## ZnPd2Ba (Pmmn)
r²SCAN results
mean atomic volume: 23 Å³/atom

## Bi2In3Ca (C2/c)
r2SCAN+rVV10 results
mean atomic volume: 29 Å³/atom

## Sn3AgSr2 (Cm)
r²SCAN results
mean atomic volume: 29 Å³/atom

## C11H16ClNO2 (P-1)
r2SCAN+rVV10 results
mean atomic volume: 9 Å³/atom

## W3V2Nb2 (C2/m)
r²SCAN results
mean atomic volume: 16 Å³/atom

## ScSmSi (I4/mmm)
r²SCAN results
mean atomic volume: 24 Å³/atom
experiment: volume = 23.48 Å³/atom (diffraction)

## Sn3Te (P4/mmm)
r2SCAN+rVV10 results
mean atomic volume: 29 Å³/atom

## IrNiO4 (I4_1md)
r2SCAN+U results
mean atomic volume: 10 Å³/atom

## Hg2BrF2 (P-1)
r2SCAN+rVV10 results
mean atomic volume: 20 Å³/atom

## BaSiTeO6 (P-31c)
r²SCAN results
mean atomic volume: 14 Å³/atom

## Ga2Ir2Ba2B (C2/m)
r²SCAN results
mean atomic volume: 24 Å³/atom

## Cu3Cr4Te8 (Imm2)
r²SCAN results
mean atomic volume: 24 Å³/atom

## Hf4C2BiSe (P-6m2)
r²SCAN results
mean atomic volume: 17 Å³/atom

## InAg2 (Cmcm)
r²SCAN results
mean atomic volume: 19 Å³/atom

## In2Au8Ge (Immm)
r²SCAN results
mean atomic volume: 19 Å³/atom

## VTaLi2Se4 (P-6m2)
r²SCAN results
mean atomic volume: 18 Å³/atom